First-principles data

1. rhombohedral NaPt2Se3 [R-3m]: HSE06 theoretical minimum vertical gap between the valence and conduction bands 1.34 eV
2. FeAl3O6 [R-3c]: r2SCAN+U theoretical minimum vertical gap between the valence and conduction bands 2.60 eV
3. rhombohedral Ag3Mn2Sb3O12 [R3]: r2SCAN+U theoretical minimum vertical gap between the valence and conduction bands 1.12 eV
4. rhombohedral MnMo(BO3)2 [R-3]: r2SCAN+U theoretical minimum vertical gap between the valence and conduction bands 1.99 eV
5. orthorhombic CsMgVF6 [Imma]: r2SCAN+U theoretical minimum vertical gap between the valence and conduction bands 1.95 eV
6. EuTcH8 [I4mm]: HSE06 theoretical minimum vertical gap between the valence and conduction bands 1.04 eV, theoretical density 4.47 g cm⁻³
7. alpha-trimanganese tetroxide: r²SCAN theoretical minimum vertical gap between the valence and conduction bands 0.09 eV
8. trigonal silver aluminum disulfide [P3m1]: HSE06 theoretical minimum vertical gap between the valence and conduction bands 2.94 eV, theoretical density 4.49 g cm⁻³, energy relative to competing phases 75 meV/atom [experiment: AgAlS2 (I-42d): band gap 3.13 eV (single crystal, room-temperature gap); AgAlS2 (chalcopyrite, I-42d): density 3.94 g/cm³]
9. rhombohedral TlTaO3 [R-3]: PBE theoretical minimum vertical gap between the valence and conduction bands 3.58 eV
10. orthorhombic K2LiGaAs2 [Pmmn]: HSE06 theoretical minimum vertical gap between the valence and conduction bands 0.83 eV
11. thortveitite-type magnesium diphosphate: HSE06 theoretical minimum vertical gap between the valence and conduction bands 7.76 eV
12. Pb2PO3F3 [Cc]: HSE06 theoretical minimum vertical gap between the valence and conduction bands 5.24 eV
13. monoclinic Cs3Zn4Sb5O18 [C2]: r2SCAN+rVV10 theoretical minimum vertical gap between the valence and conduction bands 1.89 eV
14. cubic TlAlO2 [Fd-3m]: HSE06 theoretical minimum vertical gap between the valence and conduction bands 3.69 eV, theoretical density 6.80 g cm⁻³, energy relative to competing phases 49 meV/atom
15. orthorhombic Cs2Se3 [Cmc21]: HSE06 theoretical minimum vertical gap between the valence and conduction bands 1.76 eV
16. Sr4Ti3O10 [I4/mmm]: HSE06 theoretical minimum vertical gap between the valence and conduction bands 3.72 eV
17. KHgTaTe4 [I222]: HSE06 theoretical minimum vertical gap between the valence and conduction bands 2.16 eV
18. RbNaMn2O4 [Pmn21]: r2SCAN+U+rVV10 theoretical minimum vertical gap between the valence and conduction bands 2.32 eV
19. monoclinic (SCl3)(ICl4) [Cm]: HSE06 theoretical minimum vertical gap between the valence and conduction bands 3.00 eV
20. Mg3Hg2Se5 [I-4m2]: HSEsol theoretical minimum vertical gap between the valence and conduction bands 1.39 eV, theoretical density 5.37 g cm⁻³, energy relative to competing phases 24 meV/atom
21. triclinic TaI3Br2 [P-1]: HSE06 theoretical minimum vertical gap between the valence and conduction bands 2.06 eV
22. AgSnF6 [I4/mmm]: r²SCAN theoretical minimum vertical gap between the valence and conduction bands 0.92 eV
23. 2H-LiTaS2 [P63/mmc]: HSE06 theoretical minimum vertical gap between the valence and conduction bands 2.13 eV
24. tetragonal YbBrF [P4/nmm]: HSE06 theoretical minimum vertical gap between the valence and conduction bands 3.23 eV
25. CsBiO2 [C2/c]: HSE06 theoretical minimum vertical gap between the valence and conduction bands 3.40 eV
26. monoclinic NaSbTeSe [Cm]: HSE06+D3 theoretical minimum vertical gap between the valence and conduction bands 0.51 eV, theoretical density 5.30 g cm⁻³, energy relative to competing phases 16 meV/atom
27. triclinic PtI3Cl [P-1]: HSE06 theoretical minimum vertical gap between the valence and conduction bands 1.47 eV
28. trigonal Sr2MgH6 [P-3m1]: r2SCANh theoretical minimum vertical gap between the valence and conduction bands 4.34 eV, theoretical density 3.15 g cm⁻³, energy relative to competing phases 5 meV/atom
29. monoclinic Li3Ni3NbO8 [C2/m]: r²SCAN theoretical minimum vertical gap between the valence and conduction bands 0.18 eV
30. alpha-TiNBr [Pmmn]: HSE06 theoretical minimum vertical gap between the valence and conduction bands 1.57 eV
31. hexagonal CdMn3O4 [P63mc]: r2SCAN+U theoretical minimum vertical gap between the valence and conduction bands 0.54 eV
32. Ca2C3 [C2/m]: r²SCAN theoretical minimum vertical gap between the valence and conduction bands 0.99 eV